formula  symmetry  case  functional  result  experiment
AlCuLi  Imma  (101) slab  DFT (r2SCAN)  surface energy 1.16 J/m²  -
Cr2Th2C3  C2/m  (111) slab, spin-restricted  DFT (PBEsol)  work function 3.35 eV  -
PbBaSe2  P21/c  -  HSEsol  volume 33.2 Å³ per atom  -
Ga6CoBa  P4/mmm  (210) slab, spin-restricted  DFT (PBEsol)  work function 3.56 eV  -
V2SrO4  Pmmn  -  DFT (r2SCAN)  density 4.75 g/cm³; energy above competing phases 6 meV/atom; cohesive energy 6.03 eV/atom  -
Ga4Pt5Y2  P-3m1  point defect He_i  DFT (r2SCAN)  change of the cell's net moment with one He atom added 0.00 μB  -
Al2MgSi2O8  Cmce  -  hybrid DFT (HSE06)  computed least direct gap 6.80 eV  -
BSe  R3m  -  vdW-DF-cx  net moment 0.00 μB per atom  -
WCs2O4  Pnma  -  hybrid DFT (HSE06)  computed band gap 6.56 eV  -
CeSrBaO4  Pnma  -  DFT (r2SCAN)  computed band gap 1.92 eV  -
Be2PoTe  Pna21  -  DFT (r2SCAN)  shear modulus 38 GPa; Young's modulus 93 GPa  -
AlGaCu  R-3m  -  DFT (r2SCAN)  volume 15.7 Å³ per atom  -
AlInSb2  P-4m2  (112) slab  r2SCAN+rVV10  ionization potential 4.96 eV  -
Fe10O11  C2  (001) slab  r2SCAN+U+rVV10  ionization potential 4.60 eV  -
orthorhombic PbSrO3  Pnma  start: r²SCAN  G₀W₀@r2SCAN  least direct gap by G0W0 from r2SCAN 1.57 eV; excess of the least direct gap over the band gap by G0W0 from r2SCAN 0.00 eV  band gap = 1.76 eV (optical)
Co7Al3  C2/m  (510) surface  DFT (r2SCAN)  surface energy 2.26 J/m²  -
Co3Ir2Pt  P3m1  -  DFT (r2SCAN)  net moment 0.00 μB per atom  -
Bi7Na3K3Te14  Pm  -  r2SCAN+rVV10  energy of formation -0.62 eV per atom  -
Y2C3N6  C2/m  (13-1) slab  DFT (r2SCAN)  surface energy 0.53 J/m²  -
KAcS2  R-3m  -  DFT (r2SCAN)  volume 31.3 Å³ per atom  -
W8Ti  I4/mmm  -  DFT (r2SCAN)  energy of formation -0.06 eV per atom  -
Li2SbAsO6  R3  -  evGW0  computed band gap 6.51 eV  -
YLi3N2  P-3m1  -  DFT (r2SCAN)  shear modulus 98 GPa; Young's modulus 229 GPa  -
Mo7Nb  P4/mmm  (100) slab  DFT (r2SCAN)  surface energy 2.98 J/m²  -